InPS4 [I-4], +0.5% uniaxial strain along [001]; PBEsol; volume: 24 Å³/atom; vs experiment: unstrained InPS4 (I-4): volume 23.87 Å³/atom (diffraction)
NiAu₂Zn [P4mm]; LDA (remark: doubtful: it includes the strain energy of another functional's geometry); energy of formation: -0.1 eV/atom
Ga₇NP₃Sb₃ [R3m]; r²SCAN; density of states within about 0.4 eV of the Fermi level: 0.105 states/eV per atom
ordered AlAs₀.₂₅Sb₀.₇₅ [P4̄m2], +1% uniaxial strain along [100]; r²SCAN; volume: 28 Å³/atom
YCuNiGe₂ [I4̄m2]; r²SCAN+rVV10 (remark: doubtful: it includes the strain energy of another functional's geometry); energy of formation: -0.7 eV/atom
VTiSi [P4/nmm]; r²SCAN; energy of formation: -0.4 eV/atom
CaFe₂Al₃ [P4/mmm], +2.25% shear strain between [110] and [001]; r²SCAN; density of states within about 0.2 eV of the Fermi level: 0.502 states/eV per atom; spin polarisation near the Fermi level: -31.37 %; largest spin moment on one atom: 2.424 μB; energy relative to the unstrained cell: 1.350 meV/atom; shear stress: 1.290 GPa
InGa₅Te₃Se₃ [Cm]; HSE06+D3(BJ); calculated band gap: 1.6 eV
BaAcGaO₄ [I4mm]; r²SCAN; lowest optical phonon at the zone centre (negative if imaginary): 87.79 cm⁻¹; mean electronic relative permittivity: 4.304; long-wavelength refractive index (mean over directions): 2.075
ZrPd₂Sn [P6₃/mmc]; HSE06; calculated band gap: 0.0 eV
lonsdaleite (C) [P63/mmc]; r²SCAN; lattice constant a: 2.505 Å; lattice constant c: 4.172 Å; density: 3.518 g/cm³; mean distance to the nearest neighbour: 1.538 Å; mean distance from C to its 4 nearest neighbours: 1.544 Å; vs experiment: a = 2.518, c = 4.183 Å (polycrystal, XRD Rietveld refinement); C (lonsdaleite, P63/mmc): density 3.51 g/cm³
zinc-blende Si₀.₅Ge₀.₅ [F4̄3m], +3.6% shear strain between [001] and [110]; Tersoff (force field); energy relative to the unstrained cell: 5.982 meV/atom; shear stress: 2.497 GPa
ordered YNi₂SiAs₀.₅P₀.₅ [Amm2]; PBEsol; volume: 14 Å³/atom
CoAuSn2 [P-3m1]; MACE-MPA-0 (machine-learned potential); bulk modulus: 98 GPa
GaIn₄As₃N₂ [Imm2]; r²SCAN+SOC (remark: doubtful: it includes the strain energy of another functional's geometry); energy of formation: -0.2 eV/atom
Sc5Co4Ni [P4/mmm]; HSE06; net moment: 0.1 μB/atom